DFT-r2SCAN gives triclinic lithium iron(III) diphosphate (space group P-1, #2) a volume of 11.4 Å³ per atom. Experimentally, LiFeP2O7 (P21) has a volume of 11.60 Å³/atom (diffraction).

DFT-r2SCAN predicts that Al2SiO5 (space group P42/mnm) has a volume of 13.6 Å³ per atom. In experiments on Al2SiO5 (P-1), the volume is 9.17 Å³/atom (298 K, diffraction).

DFT-r2SCAN gives Ga8Si (space group Imma) a volume of 19.2 Å³ per atom.

r2SCAN+U+rVV10 gives orthorhombic Fe2Tl2Cl7 (space group Imma, #74) a volume of 25.8 Å³ per atom.

DFT-r2SCAN gives monoclinic ZnLaO2 (space group C2/m, #12) a volume of 18.4 Å³ per atom.

DFT-r2SCAN predicts that monoclinic BiPbAlGaMgLi (space group Pm, #6) has a volume of 24.2 Å³ per atom.

r2SCAN+rVV10 predicts that monoclinic SnPdFeGeS4 (space group Pc, #7) has a volume of 19.6 Å³ per atom.

r2SCAN+U+rVV10 gives triclinic RuCrSbO7 (space group P-1, #2) a volume of 10.5 Å³ per atom.

r2SCAN+rVV10 gives trigonal GeCF (space group P-3m1, #164) a volume of 12.8 Å³ per atom.

r2SCAN+U gives orthorhombic MnNiO3 (space group Pnna, #52) a volume of 10.2 Å³ per atom.

DFT-r2SCAN gives monoclinic Zn2MgO3 (space group P21, #4) a volume of 11.8 Å³ per atom.

r2SCAN+U predicts that monoclinic cobaltic fluoride (space group C2/c, #15) has a volume of 12.0 Å³ per atom. When CoF3 (R-3c) is measured, the volume is 12.09 Å³/atom (diffraction).

r2SCAN+rVV10 gives triclinic WSc2Te5 (space group P1, #1) a volume of 28.7 Å³ per atom.

DFT-r2SCAN predicts that monoclinic Ti3AlN5 (space group Pm, #6) has a volume of 11.2 Å³ per atom.

r2SCAN+rVV10 predicts that triclinic Ti2CrO7 (space group P-1, #2) has a volume of 12.3 Å³ per atom.

r2SCAN+rVV10 gives NiBBi (space group Pc) a volume of 16.7 Å³ per atom.

DFT-r2SCAN gives monoclinic ZrErSbO5 (space group P21/c, #14) a volume of 13.9 Å³ per atom.

DFT-r2SCAN gives orthorhombic RuZrCu2O6 (space group Ibca, #73) a volume of 11.3 Å³ per atom.

DFT-r2SCAN gives tetragonal RhMn2Ge (space group P4/mmm, #123) a volume of 14.1 Å³ per atom.

DFT-r2SCAN gives tetragonal CuW (space group P4/nmm, #129) a volume of 13.7 Å³ per atom.

DFT-r2SCAN gives orthorhombic AlCo2Pr2 (space group Immm, #71) a volume of 21.0 Å³ per atom. Measurements on it find a volume of 20.26 Å³/atom (diffraction).

DFT-r2SCAN gives Fe3Co4 (space group I4/mmm) a volume of 11.3 Å³ per atom.

r2SCAN+rVV10 predicts that hexagonal PtTe (space group P63/mmc, #194) (spin-paired calculation) has a volume of 21.6 Å³ per atom. In the lab, PtTe (P63/mmc) shows a volume of 19.93 Å³/atom (diffraction).

DFT-HSE06 predicts that zinc orthosilicate phase III has a volume of 12.6 Å³ per atom. As measured, Zn2SiO4 (R-3) has a volume of 12.42 Å³/atom (diffraction).

r2SCAN+U gives Al4Mo6O15 (space group R-3c) a volume of 10.5 Å³ per atom.

DFT-r2SCAN gives CuMoO3 (space group P1) a volume of 13.5 Å³ per atom.

r2SCAN+rVV10 gives orthorhombic Ni3NbP3 (space group Cmcm, #63) a volume of 12.4 Å³ per atom.

DFT-r2SCAN gives tetragonal Tl4Pd11NiH3 (space group I-4m2, #119) (spin-paired calculation) a volume of 14.1 Å³ per atom.

DFT-r2SCAN predicts that triclinic GaSi (space group P-1, #2) has a volume of 20.2 Å³ per atom.

DFT-r2SCAN predicts that hexagonal NiFeSi (space group P63/mmc, #194) has a volume of 11.2 Å³ per atom.

DFT-r2SCAN gives orthorhombic TiCa3OS4 (space group Pca21, #29) a volume of 22.0 Å³ per atom.

DFT-r2SCAN predicts that orthorhombic calcium titanium trioxide (space group Pnma, #62) has a volume of 11.1 Å³ per atom. Measurements on it find a volume of 11.18 Å³/atom (diffraction).